Calculated properties

ZrTiO4 (Pmn21), (100) surface, 7.8 Å film | HSE06 hybrid DFT | computed band gap 5.51 eV [expt.: bulk ZrTiO4 (alloy, Pbcn): band gap = 3.65 eV (diffuse reflectance at room temperature)]
ZnSnO3 (R32), neutral Zn vacancy, 40-atom cell, from the pure elements | r2SCAN meta-GGA | defect formation energy 6.37 eV
anti-CdI2-type dititanium oxide(10-10) (No. 164), slab thickness = 10.3 Å | DFT (PBE) | mean distance to the nearest neighbour 2.080 Å | distance between the film's outermost nuclei 9.016 Å | shortest distance between two atoms 2.001 Å
NbS2, neutral Nb vacancy in a sheet, 36-atom cell, S-rich | WC (remark: doubtful: it includes the strain energy of another functional's geometry) | defect formation energy 2.89 eV